First-principles data

- trigonal Mo3 N4 W1 (P-3m1), +2% uniaxial strain along [1-100]: PET-MAD-S 1.6 (machine-learned potential) volume 10 Å³ per atom
- orthorhombic Ga4 Na9 (Cmcm), at 2 GPa: r²SCAN volume 23 Å³ per atom
- AlVO4 (P63mc): SevenNet-l3i5 (machine-learned potential) volume 22 Å³ per atom
- hexagonal Bi1 Co1 (P6_3/mmc): LDA volume 18 Å³ per atom
- K2Hg2BiSb (P-6m2), at 1 GPa: MACE-MPA-0+D3(BJ) (machine-learned potential) (remark: doubtful: it relaxed to a cell whose proportions differ from the given one's by over 8%) volume 32 Å³ per atom
- trigonal Al2 As1 Ga1 P2 (P3m1), -3% biaxial strain in the (10-10) plane: PET-OMAD-S (machine-learned potential) volume 20 Å³ per atom
- tetragonal Ge1 O8 Si1 Sn2 (I-4): GGA-PBEsol volume 10 Å³ per atom
- orthorhombic Ge1 Ni2 Si1 (Pmm2), +2% uniaxial strain along [100]: WC volume 12 Å³ per atom
- CoAgAl (Pm), at 2.5 GPa: EAM (force field) volume 15 Å³ per atom
- trigonal Ge2 Se2 Sn1 Te1 (P3m1), +0.75% uniaxial strain along [11-20]: GGA-PBE volume 27 Å³ per atom
- trigonal As1 Ga2 In1 Sb2 (P3m1), at 6 GPa: GGA-PBEsol volume 26 Å³ per atom
- CuGaW2O8 (C2/c), +2% biaxial strain in the (100) plane: GGA-PBEsol volume 11 Å³ per atom
- rhombohedral Cu2 Ni1 Ru1 (R3m): MACE-MPA-0 (machine-learned potential) volume 12 Å³ per atom
- MgGaAlSe4 (I-4): SevenNet-0 (machine-learned potential) volume 26 Å³ per atom
- Ruddlesden-Popper Ba2SnO4 (I4/mmm), -1.2% biaxial strain in the (001) plane: rigid-ion Morse (force field) volume 16 Å³ per atom [experiment: unstrained Ba2SnO4 (I4/mmm): volume 16.17 Å³/atom (diffraction)]
- orthorhombic As1 Ga1 In2 P2 (Imm2): PBE+D3(BJ) volume 25 Å³ per atom
- hexagonal Mo1 N5 W4 (P-6m2): revPBE volume 10 Å³ per atom
- cubic BST50 (Fm-3m), -3% biaxial strain in the (111) plane: rigid-ion Morse (force field) volume 12 Å³ per atom
- monoclinic Al1 As2 Ga4 In1 P4 (Cm), -1% biaxial strain in the (100) plane: GGA-PBEsol volume 21 Å³ per atom
- trigonal sulfur (P3_121): GGA-PBE volume 26 Å³ per atom [experiment: S (Fddd): volume 25.78 Å³/atom (diffraction)]
- Hg3Zn3S5Te (P3m1): Stillinger-Weber (force field) volume 24 Å³ per atom
- monoclinic C8 Si7 Zr1 (Pm): GFN1-xTB (tight binding) volume 12 Å³ per atom
- monoclinic Cu2 Ge1 O2 (C2/c): GGA-PBEsol volume 12 Å³ per atom
- trigonal Bi2 Se1 (P-3m1), -2.4% biaxial strain in the (10-10) plane: SevenNet-l3i5 (machine-learned potential) volume 32 Å³ per atom